[r2SCAN] demicheleite-(I) (bismuth sulfoiodide): average volume per atom = 33 Å3/atom [observed: volume = 29.62 Å³/atom (diffraction)]
[anisotropic Eliashberg theory in r2SCAN] AlB2-type yttrium diboride: anisotropic Eliashberg T_c (r2SCAN, with any spin-orbit correction) = 1.1 K
[r2SCAN] Ru3IrHgSb9Te3 (R3), temperature: 300: largest principal value of the r2SCAN BTE lattice thermal conductivity tensor at 300 K = 5.70 W/m-K, κ_L (avg., isotopically pure, 300 K, r2SCAN-BTE) = 5.65 W/m-K, four-phonon scattering fraction for heat-carrying modes at 300 K from the Boltzmann transport equation with r2SCAN = 7.3 %, thermal-conductivity-weighted median phonon mean free path at 300 K from r2SCAN BTE calculations = 95.8 nm, BTE-calculated LTC along the a axis at 300 K using r2SCAN = 5.46 W/m-K, r2SCAN lattice thermal conductivity κ_L in the b direction at 300 K from the phonon Boltzmann equation = 5.46 W/m-K
[r2SCAN+rVV10] TlNbSe3 (#14), temperature: 300: c-axis lattice thermal conductivity at 300 K from the Boltzmann transport equation with r2SCAN = 0.41 W/m-K
[r2SCAN with independent particles and HSE06's gap] Sc(C2H3O3N2)(OH)F (#4), gap: HSE06, wavelength: 589, thickness: 500: polarization anisotropy of the absorption onset = 0.27 eV, optical absorption coefficient α at 589 nm = 0.00 per μm, maximum theoretical power conversion efficiency (PCE) of a solar absorber layer 500 nm thick = 0.0 %, ε_∞ (IPA) = 2.62, Abbe's number = 47.9
[HSE06] Na2BaS2 (#164): average volume per atom = 27 Å3/atom
[r2SCAN] Ta4WSi3 (#140): theoretical E_g = 0.0 eV
[r2SCAN] beta-Ca2SiO4 (P21/c): theoretical E_g = 5.6 eV